DFT results

We ran DFT-PBEsol on Sr2CuF6 in Cmce, no. 64 (-1% uniaxial strain along [100]) and found that its largest local magnetic moment (spin contribution) is 0.699 μ_B, its strain energy E_s is 0.528 meV per atom and its axial stress under uniaxial loading (tensile positive) is -0.952 GPa.
We ran SevenNet-0 (machine-learned potential) on Mo6Co7 in R-3m (+2.4% uniaxial strain along [0001], other dimensions held) and found that its strain energy E_s is 8.077 meV per atom and its axial stress under uniaxial loading (tensile positive) is 8.022 GPa.
When scheelite SrWO4 in I4_1/a, no. 88 (+3% uniaxial strain along [110]) is calculated with mBJ, the computed lowest direct band-gap energy E_dir is 5.474 eV.
We ran SevenNet-l3i5 (machine-learned potential) on rhombohedral BiFeO3 (+2% biaxial strain in the (11-20) plane) and found that its average volume per atom is 13 Å^3/atom. Experimentally, unstrained BiFeO3 (R3c) has a volume of 12.40 Å³/atom (10 K, diffraction).
We ran CHGNet 0.3.0 (machine-learned potential) on La2NiCdO6 in R-3, no. 148 and found that its lowest optical phonon frequency at Γ (imaginary shown as negative) is 84.46 cm-1.
We ran DFT-HSE06 on Cd3Pb2Se4Te in R3m and found that its computed lowest direct band-gap energy E_dir is 0.981 eV and its harmonic mean of the directional hole effective masses is 0.352 m0.
When cubic perovskite LaFeO3 is calculated with WC (remark: doubtful), the average volume per atom is 11 Å^3/atom. Experiment gives LaFeO3 (Pnma) a volume of 12.14 Å³/atom (275 K, diffraction).
When PuF3 in P63/mmc is calculated with DFT-r2SCAN, the magnetic moment is 1.2 μ_B/atom.
When urea phase I (CH4N2O) (at 2 GPa) is calculated with HSE06+D3, the average volume per atom is 8 Å^3/atom. Measurements on CH4N2O (P-421m) at ambient pressure find a volume of 9.11 Å³/atom (293 K, diffraction).
When B2 PtAl in Pm-3m is calculated with DFT-PBEsol, the bulk elastic modulus is 203 GPa.
When chloranil (C6Cl4O2) (-0.75% biaxial strain in the (001) plane) is calculated with HSE06+D3, the computed bandgap energy is 2.6 eV.
When MoTeSe in Pmn2_1, no. 31 is calculated with DFT (LDA) (remark: without LO-TO splitting), the highest optical phonon frequency at Γ is 250 cm-1.
When KZn2BO3F2 in R32, no. 155 is calculated with r2SCAN+D3(BJ), the computed bandgap energy is 3.9 eV.
We ran DFT-r2SCAN on orthorhombic CsPbBr3 (+2% uniaxial strain along [001]) and found that its maximum first-shell Pb–neighbour separation r_max is 3.255 angstrom and its average lateral strain is -0.539 %.
When zeta-Mn2N is calculated with optB88-vdW (remark: doubtful: it includes the strain energy of another functional's geometry), the formation energy per atom is -0.4 eV/atom.
When Ti2ScN in P63/mmc is calculated with MACE-MPA-0 (machine-learned potential), the bulk elastic modulus is 125 GPa.
We ran DFT-HSE06 on FeIr6Cu in P4/mmm (-2.4% uniaxial strain along [110]) and found that its magnetic moment is 0.8 μ_B/atom.
We ran DFT-r2SCAN on LiBa2RuO6 in I4/mmm, no. 139 (on the lattice of LiSr2RuO6) and found that its DOS within ~0.2 eV of E_F is 0.507 states/eV per atom, its modulus of rigidity (Hill average) is 69.16 GPa, its Hill Young's modulus E_H is 179.6 GPa, its ν_VRH is 0.298, its polycrystalline P-wave velocity is 6.000 km/s and its transverse elastic wave velocity in the polycrystal is 3.218 km/s.
We ran DFT-PBEsol on NpFe2 in Fd-3m and found that its average volume per atom is 13 Å^3/atom. When it is measured, the volume is 15.19 Å³/atom (diffraction).
We ran DFT-HSE06 on Ba2CuFeO3S in P4/nmm, no. 129 (-3.6% biaxial strain in the (100) plane) and found that its largest local magnetic moment (spin contribution) is 4.135 μ_B.
We ran r2SCAN+D3(BJ) on C6H7N3O3 in P2_1/c, no. 14 (-0.8% biaxial strain in the (001) plane) and found that its maximum first-shell N–neighbour separation r_max is 1.042 angstrom and its perpendicular strain ε_⊥ along the (001) normal is 1.011 %.
When β-cristobalite-like CO2 is calculated with DFT-PBEsol, the modulus of rigidity (Hill average) is 127.7 GPa, the Hill Young's modulus E_H is 297.7 GPa, the second-order elastic constant C11 is 312.9 GPa, the second-order elastic constant C12 is -21.23 GPa and the second-order elastic constant C13 is 122.8 GPa. In experiments on CO2 (solid, Pa-3), the Young's modulus is 13.12 GPa (80 K).
When Pd2Cu7Sn3 in P3m1, no. 156 is calculated with TM, the DOS within ~0.4 eV of E_F is 0.267 states/eV per atom.
We ran MACE-MPA-0 (machine-learned potential) on Ti2WMoCo8 in P3m1, no. 156 and found that its average volume per atom is 12 Å^3/atom.